First-principles data

Compound  Symmetry  Case  Functional  Remark  Result  lab value
In3AlP2Sb2  Fmm2, no. 42  In_Al^× center, supercell of 32 atoms  revPBE0  -  theoretical largest spacing between adjacent energy levels near the Fermi level 1.311 eV; theoretical HOMO-LUMO gap 1.311 eV  -
NiWO4  P2/c, no. 13  Sb_Ni center, 1-in-4 replacement  HSEsol  not the ground state  theoretical largest spacing between adjacent energy levels near the Fermi level 1.343 eV; theoretical HOMO-LUMO gap 0.104 eV; total magnetic moment per cell 5 μB; maximum spin magnetic moment on a single atom 1.745 μB  NiWO4 (P2/c): optical gap 3.0 eV (from a Tauc plot that assumes an indirect gap, at room temperature, by optical absorption, on a platelet of compacted powder)
FrNiBr3  P63/mmc, no. 194  V_Ni^× center, supercell of 30 atoms  DD-RSH-CAM  -  theoretical largest spacing between adjacent energy levels near the Fermi level 5.195 eV; theoretical HOMO-LUMO gap 0.112 eV; total magnetic moment per cell 8 μB; maximum spin magnetic moment on a single atom 1.825 μB  -
Ga4AlP3Sb2  Cm, no. 8  In_Ga center (site 2 of 4), 1-in-12 replacement  B1WC  -  theoretical largest spacing between adjacent energy levels near the Fermi level 1.247 eV; theoretical HOMO-LUMO gap 1.247 eV  -
RbAg2FeV2O8  P-3  neutral Fe interstitial, 42-atom cell  hybrid DFT (HSE06)  not the ground state; doubtful  theoretical largest spacing between adjacent energy levels near the Fermi level 0.778 eV  -
NiTaO4  I41md, no. 109  V_O^× center (next to 2 Ni and 1 Ta), supercell of 36 atoms  HISS  -  theoretical largest spacing between adjacent energy levels near the Fermi level 0.621 eV; total magnetic moment per cell 8 μB; maximum spin magnetic moment on a single atom 1.640 μB  -
La2ScAlO6  P21/c  -  hybrid DFT (HSE06)  -  theoretical largest spacing between adjacent energy levels near the Fermi level 5.912 eV; theoretical HOMO-LUMO gap 5.912 eV  -
InGa5TeSe5  -  In_Ga^× center (site 1 of 5) in a sheet, supercell of 36 atoms  HISS  -  theoretical largest spacing between adjacent energy levels near the Fermi level 2.749 eV; theoretical HOMO-LUMO gap 2.749 eV  -
La3LuO6  R-3, no. 148  N_O center (site 1 of 2), 1-in-24 replacement  HISS  -  theoretical largest spacing between adjacent energy levels near the Fermi level 3.320 eV; theoretical HOMO-LUMO gap 3.320 eV; total magnetic moment per cell 1 μB; maximum spin magnetic moment on a single atom 0.787 μB  -
Zn2In3AlO8  R-3m  Pb substituting for In, 1 in 6  DFT (PBEsol)  -  theoretical largest spacing between adjacent energy levels near the Fermi level 0.941 eV; theoretical HOMO-LUMO gap 0.000 eV  -
KGaSb4  Pnma  -  DFT (LDA)  -  theoretical largest spacing between adjacent energy levels near the Fermi level 0.239 eV; theoretical HOMO-LUMO gap 0.239 eV  -
Al2S3  I41md, no. 109  Sb_S center (3-fold site), 1-in-24 replacement  DFT (r2SCAN)  -  theoretical largest spacing between adjacent energy levels near the Fermi level 1.536 eV; theoretical HOMO-LUMO gap 0.739 eV  undoped Al2S3 (α, P61): band gap 4.1 eV (300 K)
Mg2Cd3S4Se  Imm2  P substituting for S (site 2 of 4), 1 in 20  hybrid DFT (HSE06)  -  theoretical largest spacing between adjacent energy levels near the Fermi level 1.495 eV; theoretical HOMO-LUMO gap 0.976 eV; total magnetic moment per cell 1 μB; maximum spin magnetic moment on a single atom 0.439 μB  -
gamma-Ba4Ta2O9  P63/m, no. 176  Ru_Ta center, 1-in-4 replacement  hybrid DFT (HSE06)  doubtful  theoretical largest spacing between adjacent energy levels near the Fermi level 2.879 eV  -
Mg6SiO8  Fm-3m, no. 225  Au_Mg center, 1-in-12 replacement  hybrid DFT (HSE06)  doubtful: the run may have ended in a false, metastable or unconverged electronic or spin state  theoretical largest spacing between adjacent energy levels near the Fermi level 2.225 eV; theoretical HOMO-LUMO gap 0.000 eV; total magnetic moment per cell 0.000 μB; maximum spin magnetic moment on a single atom 0.000 μB  -
YVO4  I41/amd  Al substituting for V, 1 in 6  hybrid DFT (HSE06)  -  theoretical largest spacing between adjacent energy levels near the Fermi level 2.817 eV; theoretical HOMO-LUMO gap 0.000 eV; total magnetic moment per cell 2 μB; maximum spin magnetic moment on a single atom 0.403 μB  undoped YVO4 (I41/amd): band gap 3.7 eV (host lattice of activated phosphor)
SiGe3C4  Cm  -  HSE06@PBE  -  theoretical largest spacing between adjacent energy levels near the Fermi level 3.237 eV; theoretical HOMO-LUMO gap 3.237 eV  -
6H-SiC  -  Mo_Si center (site 3 of 3), 1-in-24 replacement  hybrid DFT (HSE06)  doubtful  theoretical largest spacing between adjacent energy levels near the Fermi level 1.246 eV  undoped SiC (6H, P63mc): band gap 3.02 eV (298 K)
TiSi7C8  Cm  N substituting for C (site 6 of 8), 1 in 16  hybrid DFT (HSE06)  -  theoretical largest spacing between adjacent energy levels near the Fermi level 2.079 eV; theoretical HOMO-LUMO gap 0.145 eV; total magnetic moment per cell 0.998 μB; maximum spin magnetic moment on a single atom 0.384 μB  -
Ga7N2P3As2  P1  -  hybrid DFT (HSE06)  -  theoretical largest spacing between adjacent energy levels near the Fermi level 0.659 eV; theoretical HOMO-LUMO gap 0.659 eV  -
ordered GaSe0.75S0.25  C2/m, no. 12  P_S center, 1-in-4 replacement  HSE06+D3(BJ)  -  theoretical largest spacing between adjacent energy levels near the Fermi level 1.153 eV; theoretical HOMO-LUMO gap 0.000 eV  -
CaTiO3  Imma, no. 74  V_O^× center (3-fold site), supercell of 40 atoms  DD-r²SCANH  doubtful: the moment doesn't fit the electron count, so bands are partly filled on this k-mesh  theoretical largest spacing between adjacent energy levels near the Fermi level 2.828 eV; theoretical HOMO-LUMO gap 0.000 eV; total magnetic moment per cell 1 μB; maximum spin magnetic moment on a single atom 0.087 μB  undoped CaTiO3 (perovskite, Pnma): band gap 3.5 eV (approximate)
Sn2S3Te  -  Bi substituting for Sn (next to 4 S and 2 Te) in a sheet, 1 in 12  r²SCAN+D3(BJ)  -  theoretical largest spacing between adjacent energy levels near the Fermi level 0.729 eV; theoretical HOMO-LUMO gap 0.000 eV  -
roquesite (CuInS2)  -  -  rMS-RPBEl  -  theoretical largest spacing between adjacent energy levels near the Fermi level 0.258 eV; theoretical HOMO-LUMO gap 0.258 eV  band gap 1.53 eV (chalcopyrite, 300 K)